Task: estimate the DFT-r2SCAN result for Ti4CoNi3Si4 (space group Pm) (-1.5% uniaxial strain along [010]).
Answer: longest distance from Ti to its first shell of neighbours 2.915 Å and mean transverse strain 0.473 %

Q: What does DFT-PBEsol give for ZrTiNi2Ge2 (space group Pmn2_1)?
A: The volume is 14.4 Å³/atom.

Task: estimate the DFT-r2SCAN result for Ti2Mo2C3 (space group R-3m) (on the lattice of Zr2Mo2C3).
Answer: mean distance to the nearest neighbour 2.170 Å and mean distance from the Ti site to its 3 nearest neighbours 2.116 Å

Task: estimate the TASK result for Lu2S3 (space group R-3m).
Answer: onset of strong absorption (10 per μm) 4.132 eV, reflectance at 589 nm 15.08 %, refractive index at 589 nm 2.270, extinction coefficient at 589 nm 0.000, refractive index at 193 nm 2.285 and extinction coefficient at 193 nm 1.471

Q: What does optB86b-vdW give for wurtzite CdS (space group P63mc)?
A: The volume is 25.5 Å³/atom.
In the lab, it shows a volume of 25.12 Å³/atom (diffraction).

Q: What does optPBE-vdW give for ε-Cu3Sn (space group Pmmn) (+1.5% shear strain between [010] and [100])?
A: The density of states within about 0.2 eV of the Fermi level is 0.278 states/eV per atom, the energy relative to the unstrained cell is 0.553 meV/atom and the shear stress is 0.795 GPa.

Q: What does SevenNet-0 (machine-learned potential) give for CsLaPb2O6 (space group P4/mmm)?
A: The volume is 16.2 Å³/atom.

Task: estimate the DFT-PBEsol result for CrRu3Al2 (space group Cmmm).
Answer: density of states within about 0.2 eV of the Fermi level 0.750 states/eV per atom, spin polarisation near the Fermi level 42.82 %, largest spin moment on one atom 0.826 μB, magnetocrystalline anisotropy (positive for an easy axis) -0.013 meV/atom, magnetocrystalline anisotropy per volume (positive for an easy axis) -0.167 MJ/m³ and orbital moment of the most magnetic element 0.006 μB

Q: What does DFT-r2SCAN give for PtPd7 (space group Cmmm) (+3% uniaxial strain along [001])?
A: The density of states within about 0.2 eV of the Fermi level is 2.000 states/eV per atom, the energy relative to the unstrained cell is 3.326 meV/atom and the uniaxial stress, positive in tension is 2.623 GPa.

Q: What does r2SCAN+rVV10 give for Re2SSeTe2 (space group P3m1)?
A: The density is 9.216 g/cm³, the mean distance to the nearest neighbour is 2.568 Å, the lattice constant a is 3.423 Å, the lattice constant c is 13.11 Å and the mean distance from the Re site to its 6 nearest neighbours is 2.579 Å.

Q: What does SCAN+rVV10 give for KAgCl3 (space group C2/c)?
A: The volume is 26.1 Å³/atom.

Task: estimate the SevenNet-0+D3(BJ) (machine-learned potential) result for Y4HfTi3O14 (space group R-3m).
Answer: volume 12.1 Å³/atom

Task: estimate the rSCAN result for Ga3B3As4Sb2 (space group P3m1).
Answer: calculated band gap 0.00 eV

Task: estimate the DFT-PBEsol result for NdCuAl (space group P-62m).
Answer: volume 19.3 Å³/atom

Q: What does N12 give for BaAl2PbO6 (space group R-3) (remark: doubtful)?
A: The hole mass (harmonic mean over directions) is 1.812 m_e.

Q: What does BLYP give for BaRu2BiP (space group I4mm)?
A: The calculated band gap is 0.00 eV.

Task: estimate the DFT-r2SCAN result for RbCl3 (space group R-3m).
Answer: electron effective mass 1.77 m_e

Task: estimate the LAK result for MgScGa6 (space group P4/mmm).
Answer: density of states within about 0.2 eV of the Fermi level 0.420 states/eV per atom

Q: What does CHGNet 0.3.0 (machine-learned potential) give for ZrB12 (space group Fm-3m) (+2.4% biaxial strain in the (111) plane, other dimensions held)?
A: The energy relative to the unstrained cell is 11.28 meV/atom and the mean in-plane stress, positive in tension is 8.188 GPa.

Task: estimate the HSE06+D3(BJ) result for C3H6N2S (space group P2_1/c) (at 0.5 GPa).
Answer: lowest optical phonon at the zone centre (negative if imaginary) 18.27 cm⁻¹

Task: estimate the optB88-vdW result for Au6CuAl2 (space group C2/m) (+3.6% biaxial strain in the (001) plane).
Answer: calculated band gap 0.00 eV

Task: estimate the BEEF-vdW result for In2Se (space group P-3m1) (remark: doubtful: it includes the strain energy of another functional's geometry).
Answer: energy relative to the Pnnm structure -53.54 meV/atom

Q: What does optPBE-vdW give for MnNi2In3 (space group P4/mmm)?
A: The magnetic moment is 0.00 μB/atom.

Q: What does SOGGA11 give for Mo3VS8 (space group P-6m2) (at 4.5 GPa) (remark: doubtful: the run may have ended in a false, metastable or unconverged electronic or spin state)?
A: The density of states within about 0.4 eV of the Fermi level is 0.222 states/eV per atom and the largest spin moment on one atom is 0.000 μB.